Simulation summary

HSE06@PBE gives the (001) perovskite sodium zinc fluoride surface (t_film = 10.8 Å) a theoretical E_gap of 6.18 eV. GGA-PBE gives the (100) facet of orthorhombic InGa2As3 (indium gallium arsenide) [Imm2] (t_film = 4.1 Å) a theoretical E_gap of 1.51 eV. When BiInS3 (Pnma) is measured, the band gap is 1.3 eV (film, 500 nm, optical absorption). GGA-PBEsol gives the (010) facet of monoclinic BiInS3 (bismuth indium sulfide) [P21/m] (t_film = 3.9 Å) a theoretical E_gap of 2.09 eV. PBE+D3(BJ) predicts that a two-dimensional crystal of monoclinic Bi3SbTe6 [Cm] (2 layers thick) has a theoretical E_gap of 0.49 eV. As measured, bulk TiCo (Pm-3m) has a band gap of 0 eV (a metal, no gap). vdW-DF2 gives the (110) CsCl-type TiCo surface (t_film = 6.3 Å) a theoretical E_gap of 0.00 eV. r²SCAN predicts that the (110) surface of Sb2AsS2 [C2/m] (3.7 Å film) (remark: doubtful: the gap is so narrow that the bands may be crossed or inverted) has a theoretical E_gap of 0.14 eV. PBE+rVV10L gives the (11-20) rhombohedral AlInPAs surface [R3m] (t_film = 8.1 Å) a theoretical E_gap of 1.26 eV. In the lab, bulk PtSn4 (orthorhombic PtSn4 type, Ccce) shows a band gap of 0 eV (metallic, no gap). GGA-PBEsol predicts that the (110) surface of PtSn4 [Ccce] (8.4 Å film) has a theoretical E_gap of 0.00 eV.